Computed values

When Al2MgGeN4 in I-42m, tetragonal is calculated with r2SCAN, the E_f is -1.15 eV per atom. We ran HSE06 on the BiMgO3(11-20) surface in R-3, rhombohedral (film 11.1 angstroms in thickness) and found that its calculated minimum direct band gap is 2.565 eV. When Ag_Zn in ZnCd2Mg2S5 in Cm, monoclinic (on 1 of 5 sublattice sites) is calculated with LDA (remark: doubtful: the moment doesn't fit the electron count, so bands are partly filled on this k-mesh), the net spin magnetization integrated over the cell is 0.832 Bohr magnetons and the max. atomic spin moment ms is 0.179 Bohr magnetons. We ran rev-vdW-DF2 on a freestanding sheet of SiAsS in P-1, triclinic (1-layer) and found that its VBM depth below vacuum is 5.82 eV. We ran r2SCAN+rVV10 on H_O (1-fold site) in Sn3PO4F3 in P1, triclinic (on 1 of 12 sublattice sites) and found that its net spin magnetization integrated over the cell is 1 Bohr magnetons and its max. atomic spin moment ms is 0.046 Bohr magnetons. We ran HSEsol on NiCo2Fe9Mn3 in Cm, monoclinic and found that its mean density of states in a window of roughly ±0.4 eV centred on EF is 0.412 states/eV per atom, its spin polarisation near the Fermi level is -51.11 % and its max. atomic spin moment ms is 3.398 Bohr magnetons. When the (010) surface of CoNi2Te2 in Ibam (5.2 Å film) is calculated with HISS (remark: doubtful: it includes the strain energy of another functional's geometry), the surface energy σ is 0.45 J/m2. We ran r2SCAN+D3(BJ) on Cl substituting for Se in CaYSe2 in R-3m (1 in 14) and found that its energy of substitution is 1.10 eV. When Ga_Sn in SnFe3Ta2 in P6_3/mmc, hexagonal (on 1 of 6 sublattice sites) is calculated with r2SCAN, the lattice parameter along the a axis is 4.944 angstrom, the c-axis lattice parameter is 8.290 angstrom, the average distance from the impurity site to the 6 nearest atoms is 2.494 angstrom and the relative change in mean atomic volume is -1.551 %. We ran EAM (force field) on AuTa5 in Cmmm, orthorhombic (remark: doubtful: it relaxed to a cell whose proportions differ from the given one's by over 8%; without LO-TO splitting) and found that its highest optical phonon frequency at Γ is 155 cm-1. We ran PBEsol on V_Al^× (next to 4 Al, 2 Ir and 8 Sc) in Al3IrSc4 in Pmmm, orthorhombic (periodic cell with 32 atoms) and found that its mean density of states in a window of roughly ±0.4 eV centred on EF is 0.482 states/eV per atom. When Cu5CsSe3 in Pmma, orthorhombic is calculated with PBEsol (remark: doubtful: the gap is so narrow that the bands may be crossed or inverted), the calculated band-gap energy is 0.06 eV. Experimentally, it has a band gap of 1.4 eV (optical absorption). When the WScN3(001) surface in P2_1/m, monoclinic (film 15.0 angstroms in thickness) is calculated with PBEsol, the calculated band-gap energy is 1.53 eV. When a (100) film of CaPdAuGa2 (about 8 Å thick (on the ordered crystal's own axes), with Ag for the outermost Au) is calculated with HSE06, the mean density of states in a window of roughly ±0.2 eV centred on EF is 0.505 states/eV per atom. We ran r2SCAN+rVV10 on CdPb3S4 in Imm2, orthorhombic (remark: doubtful) and found that its me* is 0.49 m0. We ran LDA+U on the TaTiScO6(100) surface in P4_2nm, tetragonal (film 9.4 angstroms in thickness) (remark: doubtful: it includes the strain energy of another functional's geometry) and found that its surface energy σ is 1.42 J/m2. We ran r2SCAN+rVV10 on the (110) surface of PbZrF6 (lead hexafluorozirconate) in Cmme, orthorhombic (film 12.5 angstroms in thickness) and found that its calculated minimum direct band gap is 5.801 eV. We ran r2SCAN on the (100) surface of Cu2SiS3 in Cmc21 (10.8 Å film) and found that its surface energy σ is 0.26 J/m2. We ran LDA on La_i^× in La4Ge3 in I-43d, cubic (periodic cell with 28 atoms) (remark: doubtful) and found that its mean density of states in a window of roughly ±0.4 eV centred on EF is 0.625 states/eV per atom. When Te_S (2-fold site) in PdGeS2Se in C2/m, monoclinic (on 1 of 12 sublattice sites) is calculated with vdW-DF2 (remark: doubtful: it includes the strain energy of another functional's geometry), the energy of substitution is 0.73 eV. When Pt9RuMg2 in P4/mmm, tetragonal is calculated with rev-vdW-DF2, the mean density of states in a window of roughly ±0.4 eV centred on EF is 0.969 states/eV per atom. When In5NAsPSb2 in Pm, monoclinic is calculated with PBEsol, the cell volume per atom is 27.3 Å³/atom. We ran PBEsol on OsCs2O4 in I-42m, tetragonal and found that its G_Hill is 2.86 GPa, its Young's modulus E in the Hill approximation is 8.07 GPa, its elastic constant C11 is 25.10 GPa, its elastic constant C12 is 12.61 GPa, its elastic constant C13 is 11.01 GPa and its elastic constant C33 is 17.69 GPa. When Ni4Pt4Fe in I4/mmm, tetragonal is calculated with mBEEF, the calculated band-gap energy is 0.00 eV.